At the GGA-PBEsol level, KTlBr2 (R-3m, #166) (remark: without LO-TO splitting) shows a highest-frequency Γ mode without LO–TO splitting of 119 cm⁻¹. At the PET-OMat-S (machine-learned potential) level, Mn5Pd (P-3m1, #164) shows a Voigt–Reuss–Hill shear modulus of 80.28 GPa, a Young's modulus E in the Hill approximation of 198.2 GPa, a c11 of 250.4 GPa, a c12 of 50.28 GPa, a c13 of 54.66 GPa and a c33 of 304.4 GPa. At the PET-OMat-S (machine-learned potential) level, barium iron tantalate (Ba2FeTaO6) (P4/mmm, #123) (+0.8% biaxial strain in the (001) plane) (remark: not the ground state) shows a strain energy of 1.630 meV/atom and an average in-plane stress (σ_xx + σ_yy)/2 (tensile > 0) of 2.322 GPa. When MgGeO3 (Pbca) is measured, the optical gap is 5.68 eV (polycrystal, 295 K, diffuse reflectance). At the mBJ level, magnesium metagermanate ilmenite shows a computed VBM–CBM gap of 6.16 eV.